formula & symmetry & system & experiment & theory & remark & result \\
\hline
lithium carbide LiC & Immm & neutral Li_{C}, 32-site supercell & - & r2SCAN meta-GGA & - & total magnetic moment per cell 1 μ_B; maximum atom-resolved spin moment 0.398 μ_B \\
K & Im-3m & (001) surface, 15.6 Å film & - & r2SCAN meta-GGA & doubtful & average nearest-neighbor distance 4.615 Å; z_max − z_min of the slab's atomic positions 13.28 Å; minimum interatomic distance 4.590 Å \\
Ge3Si5 & C2/c & neutral Ge vacancy (next to 1 Ge and 3 Si), 32-atom cell & - & DFT (PBEsol) & doubtful & total magnetic moment per cell 0.222 μ_B; maximum atom-resolved spin moment 0.047 μ_B \\
gallium aluminum antimonide GaAl2Sb3 & P3m1 & neutral Ga_{Al} (site 2 of 2), 24-atom supercell, elemental reference states & - & LAK & doubtful: it includes the strain energy of another functional's geometry & defect formation energy -0.09 eV \\
AgP2BiSe6 & - & neutral Bi-on-Se antisite (3-fold site) in a sheet, 30-atom cell, from the pure elements & - & DFT-LDA & doubtful: it includes the strain energy of another functional's geometry & defect formation energy 0.96 eV \\
Pd-Zn-Al compound Pd4ZnAl & Pmn21 & - & - & PET-MAD-S 1.6 (machine-learned potential) & - & average volume per atom 14.3 Å³ per atom \\
Ti-Ag-Cu compound Ti2AgCu & P4mm & - & - & DFT-LDA & - & density of states within about 0.2 eV of the Fermi energy 0.576 states/eV per atom; average electron speed at the Fermi level 3.924 10⁵ m/s \\
cobalt nickel silicide CoNi4Si10 & Immm & Cu_{Ni} (site 1 of 2), 25% Cu substitution & - & DFT (PBE) & - & unit-cell parameter a 3.854 Å; cell length b 5.492 Å; unit-cell parameter c 19.24 Å; mean dopant–neighbour distance over the 8 closest atoms 2.409 Å; relative variation of the volume per atom 2.508 % \\
3R-molybdenum diselenide & R3m & 2D sheet, 2-layer & - & r2SCAN+rVV10 & doubtful & ionization potential 5.21 eV \\
griceite (lithium fluoride) & - & - & band gap 14.2 eV & DFT (PBE) & - & calculated VBM–CBM gap 8.88 eV \\
In2BrI & Amm2 & - & - & rev-vdW-DF2 & - & average volume per atom 34.8 Å³ per atom \\
Cd2Zn2SSe3 & Pm & neutral V_{Se} (site 3 of 3), 32-atom supercell, elemental reference states & - & DFT (PBEsol) & - & defect formation energy 3.21 eV \\
WSSe & R3m & sheet, 4 layers & - & DFT-LDA & - & energy of cleavage 0.27 J/m² \\
Si3Ge & P-4m2 & - & - & MACE-MPA-0 (machine-learned potential) & - & VRH shear modulus G 45.67 GPa; Hill Young's modulus EH 115.1 GPa; mixing energy relative to Si and Ge in the Fd-3m structure 13.42 meV atom⁻¹; Hill-averaged Poisson ratio 0.260; longitudinal wave velocity of the polycrystalline aggregate 6.750 km s⁻¹; transverse acoustic velocity vT in polycrystalline form 3.844 km s⁻¹ \\
lutetium tritelluride & - & 2D sheet & - & DFT (PBE) & - & electron work function 4.70 eV \\
Bi2SSeTe & R3m & - & - & DFT-LDA & - & calculated VBM–CBM gap 0.18 eV \\